zircon-type YCrO4: calculated and measured properties

### Curie temperature
| source | value | notes |
|---|---|---|
| r2SCAN+U fit to orders, Monte Carlo | 42 K | calculated |
| measured | 9.2 K | by magnetic susceptibility |

### Bulk modulus
| source | value | notes |
|---|---|---|
| r2SCAN+U | 138 GPa | calculated |
| RPBE, Reuss's bound, as under hydrostatic pressure | 107 GPa | calculated |
| HSE06 hybrid DFT | 134 GPa | calculated |
| DFT (PBEsol) | 137 GPa | calculated |
| PBEsol, Reuss's bound at 300 K, on the crystal relaxed again in that | 129 GPa | calculated |
| PBE0 | 135 GPa | calculated |
| B3LYP | 128 GPa | calculated |
| DFT-LDA | 150 GPa | calculated |
| BLYP | 118 GPa | calculated |
| HSEsol | 144 GPa | calculated |
| PET-OMat, Reuss's bound at 300 K, on a structure that the potential relaxed and DFT didn't | 114 GPa | calculated |
| revTPSS | 129 GPa | calculated |
| RPBE | 111 GPa | calculated |
| DFT (PBE) | 124 GPa | calculated |
| measured | 136 GPa | zircon, powder, 300 K, high-pressure XRD |

### Highest zone-center phonon (calculated without LO-TO splitting)
| source | value | notes |
|---|---|---|
| r2SCAN+U | 895 cm⁻¹ | calculated |
| measured | 863.1 cm⁻¹ | powder, Raman |

### Lattice constant c
| source | value | notes |
|---|---|---|
| rev-vdW-DF2 | 6.255 Å | calculated |
| r2SCAN meta-GGA | 6.245 Å | calculated |
| PBE0 | 6.216 Å | calculated |
| DFT-LDA | 6.145 Å | calculated |
| rVV10 | 6.322 Å | calculated |
| HSE06 hybrid DFT | 6.216 Å | calculated |
| LAK | 6.297 Å | calculated |
| r2SCAN+D4 | 6.233 Å | calculated |
| vdW-DF-cx | 6.238 Å | calculated |
| vdW-DF3-opt2 | 6.245 Å | calculated |
| RPBE | 6.317 Å | calculated |
| MS2 | 6.226 Å | calculated |
| DFT (PBE) | 6.273 Å | calculated |
| DFT (PBEsol) | 6.199 Å | calculated |
| measured | 6.281 Å | zircon, 300 K, powder XRD |

### Volume
| source | value | notes |
|---|---|---|
| DFT (PBEsol) | 12.97 Å³/atom | calculated |
| revPBE | 13.75 Å³/atom | calculated |
| DFT-LDA | 12.59 Å³/atom | calculated |
| optB86b-vdW | 13.18 Å³/atom | calculated |
| HSEsol | 12.77 Å³/atom | calculated |
| PBE0 | 13.09 Å³/atom | calculated |
| rVV10 | 13.5 Å³/atom | calculated |
| r2SCAN meta-GGA | 13.17 Å³/atom | calculated |
| r2SCAN+U, at 300 K with vibrations | 13.26 Å³/atom | calculated |
| vdW-DF3-opt2 | 13.16 Å³/atom | calculated |
| DFT (PBE) | 13.45 Å³/atom | calculated |
| LAK | 13.47 Å³/atom | calculated |
| SCAN | 13.1 Å³/atom | calculated |
| HSE06 hybrid DFT | 13.1 Å³/atom | calculated |
| measured | 13.17 Å³/atom | diffraction |

### Lattice constant a
| source | value | notes |
|---|---|---|
| HSE06 hybrid DFT | 7.112 Å | calculated |
| PBE0 | 7.11 Å | calculated |
| DFT (PBE) | 7.173 Å | calculated |
| B3LYP | 7.167 Å | calculated |
| DFT (PBEsol) | 7.087 Å | calculated |
| r2SCAN meta-GGA | 7.128 Å | calculated |
| LAK | 7.164 Å | calculated |
| revPBE | 7.234 Å | calculated |
| r2SCAN+D4 | 7.093 Å | calculated |
| BLYP | 7.234 Å | calculated |
| MS2 | 7.133 Å | calculated |
| DFT-LDA | 7.011 Å | calculated |
| revTPSS | 7.151 Å | calculated |
| vdW-DF-cx | 7.121 Å | calculated |
| measured | 7.112 Å | diffraction |
| measured | 7.089 Å | zircon, 300 K, powder XRD |